DFT results

Q: What does LAK give for BaCu2GeS4 [#152]?
A: The heat of formation is -1.0 eV atom⁻¹.

Q: What does r2SCANh give for AlVTe2O8 [#14] (geometry: r2SCAN-rVV10)?
A: The calculated smallest direct band-gap energy E_g,dir is 3.73 eV.
As measured, AlVTe2O8 (P21/c) has a band gap of 2.9 eV (UV-vis diffuse reflectance).

Q: What does optB88-vdW give for cotunnite-type SrH2 [Pnma]?
A: The unit-cell edge length a is 6.315 angstrom, the b lattice parameter is 3.824 angstrom and the cell parameter along the c axis is 7.285 angstrom.
Experimentally, it has a = 6.361, b = 3.857, c = 7.303 Å (293 K, diffraction, on the paper's own axes).

Task: estimate the RPBE result for FeGa3 [P42/mnm].
Answer: heat of formation -0.2 eV atom⁻¹
Experimentally, it has a formation enthalpy of -99.2 kJ/mol (powder, 298 K, direct synthesis calorimetry).

Task: estimate the HSE06+D3 result for YNi2B2C [I4/mmm].
Answer: B_0 209 GPa
Measurements on YNi2B2C (I4/mmm) find a bulk modulus of 200 GPa (298 K, compression under pressure).

Task: estimate the BLYP result for orthorhombic palladium diselenide (remark: it relaxed far from the starting structure; the highest polar mode's).
Answer: transverse optical phonon frequency at the Γ point 227 cm^-1

Q: What does HSE06 give for β-thorium disilicide?
A: The unit-cell edge length a is 4.102 angstrom and the cell parameter along the c axis is 4.157 angstrom.
In experiments on it, a = 4.136, c = 4.126 Å (AlB2 type, high-temperature phase).

Q: What does revTPSS give for FeSi-type PdGa?
A: The heat of formation is -0.7 eV atom⁻¹.
Measurements on it find a formation enthalpy of -143.2 kJ/mol (powder, direct synthesis calorimetry).

Q: What does BLYP give for InSb2Se4Br [#12] (remark: it relaxed far from the starting structure)?
A: The unit-cell edge length a is 29.327 angstrom, the b lattice parameter is 4.180 angstrom, the cell parameter along the c axis is 21.885 angstrom and the ∠(a, c) is 141.65 deg.
When it is measured, a = 20.772, b = 4.002, c = 11.939 Å (293 K, X-ray diffraction, on the paper's own axes).

Task: estimate the BEEF-vdW result for Cs2ZnSn3Se8 [#19].
Answer: volume per atom 37 Å^3/atom
When Cs2ZnSn3Se8 (P212121) is measured, the volume is 32.44 Å³/atom (293 K, diffraction).

Q: What does RPBE give for orthorhombic iron diselenide?
A: The unit-cell edge length a is 4.844 angstrom, the b lattice parameter is 5.825 angstrom and the cell parameter along the c axis is 3.629 angstrom.
When FeSe2 (Pnnm) is measured, a = 4.804, b = 5.784, c = 3.586 Å (diffraction, on the paper's own axes).

Q: What does r2SCAN+D3 give for Dy4GaSbS9 [Aea2]?
A: The volume per atom is 21 Å^3/atom.
In experiments on it, the volume is 21.73 Å³/atom (293 K, diffraction).

Q: What does r²SCAN give for FeAl2O4 [Fd-3m]?
A: The volume per atom is 10 Å^3/atom.
As measured, it has a volume of 9.69 Å³/atom (diffraction).

Task: estimate the r2SCANh, Reuss's bound, as under hydrostatic pressure result for FeOCl [Pmmn].
Answer: B_0 14 GPa
Experiment gives it a bulk modulus of 45 GPa (FeOCl type, 6 K, XRD equation of state).

Task: estimate the r2SCAN-L result for filled skutterudite CeFe4P12.
Answer: magnetization M 0.0 μ_B/atom

Q: What does RPBE give for Be4B (tetraberyllium boride) [#129]?
A: The stiffness matrix element C33 is 298 GPa, the stiffness matrix element C44 is 166 GPa and the stiffness matrix element C66 is 106 GPa.

Q: What does BLYP give for Pb7Bi4Se13 [#12] (remark: it relaxed far from the starting structure)?
A: The calculated smallest direct band-gap energy E_g,dir is 0.80 eV.
As measured, it has a band gap of 0.29 eV (monoclinic).

Task: estimate the AM05 result for hexagonal manganese arsenide.
Answer: unit-cell edge length a 3.568 angstrom and cell parameter along the c axis 5.294 angstrom
In experiments on it, a = 3.71, c = 5.69 Å (NiAs type).

Q: What does vdW-DF3-opt2 give for GdAg2 [#139]?
A: The unit-cell edge length a is 3.734 angstrom and the cell parameter along the c axis is 9.279 angstrom.
In experiments on GdAg2 (I4/mmm), a = 3.726 Å (C11 type).

Task: estimate the RPBE result for α-lithium iodate.
Answer: unit-cell edge length a 5.723 angstrom and cell parameter along the c axis 5.656 angstrom
In the lab, it shows a = 5.481, c = 5.171 Å (α, single crystal).

Q: What does HSE06+D3 give for bismuthinite (bismuth(III) sulfide) [#62] (remark: without LO-TO splitting)?
A: The highest Γ-point phonon frequency is 318 cm^-1.

Q: What does LDA give for β-silver telluride?
A: The volume per atom is 21 Å^3/atom.
Experiment gives Ag2Te (P21/c) a volume of 22.58 Å³/atom (295 K, diffraction).

Q: What does revPBE give for CeNi2Al3 [#191]?
A: The longitudinal sound velocity is 5.95 km s⁻¹, the shear sound velocity is 3.51 km s⁻¹ and the θ_Debye is 453 K.

Task: estimate the optB86b-vdW result for K2WO4 (dipotassium tungstate) [#12].
Answer: heat of formation -2.3 eV atom⁻¹
Experimentally, it has a formation enthalpy of -1581 kJ/mol.